{"compound": "Au-Zn-Sn compound Au₄ZnSn", "space_group": "P2/m", "method": "DFT-r2SCAN", "calculated band gap [eV]": 0.00}
{"compound": "Ca₃Ti₂O₇ (calcium titanium oxide)", "space_group": "Cmcm", "method": "DFT-HSE06", "calculated band gap [eV]": 3.80, "expt.": "Ca3Ti2O7 (Cmc21): band gap = 3.94 eV (single crystal, 300 K, optical absorption)"}
{"compound": "La-Pt-Zn compound La₂Pt₃Zn₅", "space_group": "Ibam", "method": "DFT-r2SCAN", "calculated band gap [eV]": 0.00}
{"compound": "Tl₂CuI₃ (thallium copper iodide)", "space_group": "Pnnm", "method": "DFT-HSE06", "calculated band gap [eV]": 2.50}
{"compound": "Ca-Mg-Ag compound Ca₃MgAg₂", "space_group": "P4/mmm", "method": "DFT-r2SCAN", "calculated band gap [eV]": 0.00}
{"compound": "CoAuTe₂ (cobalt gold telluride)", "space_group": "R3̄m", "method": "DFT-r2SCAN", "calculated band gap [eV]": 0.00}
{"compound": "Ba₂Sr₂Y₂Cu₆O₁₃", "space_group": "Fmm2", "method": "DFT-HSE06", "calculated band gap [eV]": 2.13}
{"compound": "anticotunnite Cs₂S", "method": "DFT-HSE06", "calculated band gap [eV]": 3.26}